Task: estimate the LDA result for cobaltous fluoride (P42/mnm, tetragonal) (-0.8% (001) biaxial strain).
Answer: maximum site-projected spin moment 2.641 μB
Measurements on unstrained CoF2 (rutile, P42/mnm) find an ordered moment of 2.57 μB (powder, for Co, neutron diffraction).

Q: What does r²SCAN give for Mn2Te3O8 (C2/c, monoclinic)?
A: The maximum site-projected spin moment is 4.540 μB.

Q: What does PBE+U give for La3CoO6 (Cmc21, orthorhombic)?
A: The maximum site-projected spin moment is 2.960 μB.

Task: estimate the HSE06 result for cubic monostrontium ruthenate.
Answer: maximum site-projected spin moment 1.257 μB
Measurements on SrRuO3 (perovskite, Pnma) find an ordered moment of 1.4 μB (for Ru, neutron diffraction).

Task: estimate the PBEsol result for CaMnAsBi (I4/mmm) (+4.5% biaxial strain in the (001) plane, other dimensions held).
Answer: maximum site-projected spin moment 3.612 μB

Q: What does TPSS give for HgMnSSe (Cm)?
A: The maximum site-projected spin moment is 4.167 μB.

Task: estimate the PBEsol result for NiMn (P4/mmm, tetragonal).
Answer: maximum site-projected spin moment 2.624 μB

Q: What does PBEsol give for MgNiTi2O6 (R3)?
A: The maximum site-projected spin moment is 1.488 μB.

Task: estimate the r²SCAN result for Sr3LaFeO6 (R-3c, rhombohedral).
Answer: maximum site-projected spin moment 4.040 μB

Q: What does LDA give for rhombohedral BiFeO3 (R3c)?
A: The maximum site-projected spin moment is 3.808 μB.
When BiFeO3 (R3c) is measured, the ordered moment is 4.11 μB (rhombohedrally distorted perovskite, single crystal, for Fe).

Task: estimate the PBEsol result for FeCoPtNi (Pmmm, orthorhombic) (uniaxial strain ε = -1.5% along [010]).
Answer: maximum site-projected spin moment 2.838 μB, ΔE vs. the undeformed cell 1.556 meV atom⁻¹ and uniaxial stress (+ tensile, − compressive) -2.602 GPa

Q: What does r²SCAN give for Cu2CrNiO4 (P2/c, monoclinic)?
A: The maximum site-projected spin moment is 2.800 μB.

Q: What does r²SCAN give for Fe4Mn3SnO12 (C2/m, monoclinic)?
A: The maximum site-projected spin moment is 4.040 μB.

Task: estimate the r²SCAN result for CsKMnF5 (C2/m, monoclinic).
Answer: maximum site-projected spin moment 3.760 μB

Task: estimate the r²SCAN result for RbCo2Ta3O10 (P4/mmm, tetragonal).
Answer: maximum site-projected spin moment 2.700 μB

Q: What does HSE06 give for MnCd2S3 (I-4m2, tetragonal) (at the lattice parameters of MnHg2S3)?
A: The maximum site-projected spin moment is 4.207 μB.

Q: What does r²SCAN give for Rb2Ni3SnF12 (R-3m, rhombohedral)?
A: The maximum site-projected spin moment is 1.760 μB.

Q: What does LDA give for CaMnF2I2 (R-3m, rhombohedral) (at the lattice parameters of CaHgF2I2)?
A: The maximum site-projected spin moment is 4.888 μB.

Q: What does r²SCAN give for LiMnAlF6 (P321)?
A: The maximum site-projected spin moment is 4.650 μB.

Q: What does PBE+U give for LiMnAs2O7 (C2, monoclinic)?
A: The maximum site-projected spin moment is 3.850 μB.

Task: estimate the PBE result for Hf5CoBi3 (P63/mcm).
Answer: maximum site-projected spin moment 0.000 μB

Q: What does HSE06 give for cobalt blue (CoAl2O4) (at the lattice parameters of CoNi2O4)?
A: The maximum site-projected spin moment is 2.520 μB.
When unstrained CoAl2O4 (spinel, Fd-3m) is measured, the ordered moment is 1.9 μB (for Co, collinear, along [001]).

Q: What does AM05 give for CuNiRh2F12 (P-1, triclinic)?
A: The maximum site-projected spin moment is 1.724 μB.

Q: What does PBEsol give for MnF2 (P42/mnm) (on the lattice of CuF2)?
A: The maximum site-projected spin moment is 4.451 μB.
Experimentally, unstrained MnF2 (rutile, P42/mnm) has an ordered moment of 5 μB (for Mn).

Q: What does PBE+U give for Cs2FeCoF6 (P-3m1)?
A: The maximum site-projected spin moment is 3.800 μB.

Task: estimate the B3LYP result for monoclinic nickel tungsten oxide (uniaxial strain ε = +1% along [100]) (remark: not the ground state).
Answer: maximum site-projected spin moment 1.686 μB
In the lab, NiWO4 (P2/c) shows an ordered moment of 2.25 μB (for Ni, by neutron diffraction, on a single crystal).

Task: estimate the LDA result for nickelous chloride (C2/m, monoclinic) (remark: not the ground state).
Answer: maximum site-projected spin moment 1.398 μB
As measured, NiCl2 (CdCl2 type, R-3m) has an ordered moment of 2.11 μB (for Ni).

Q: What does r²SCAN give for FeCo3Ni8O16 (R3m, rhombohedral)?
A: The maximum site-projected spin moment is 3.900 μB.

Q: What does PBE give for Cs2NiBi2 (Cmcm, orthorhombic)?
A: The maximum site-projected spin moment is 0.000 μB.

Q: What does PBE give for NiPdPt2Co4O8 (C2/m, monoclinic) (remark: doubtful)?
A: The maximum site-projected spin moment is 0.510 μB.

Q: What does PBEsol give for LaYMn2O6 (P-3m1, trigonal)?
A: The maximum site-projected spin moment is 3.060 μB.

Task: estimate the revPBE result for Ba2FeTeO6 (Fm-3m, cubic).
Answer: maximum site-projected spin moment 3.893 μB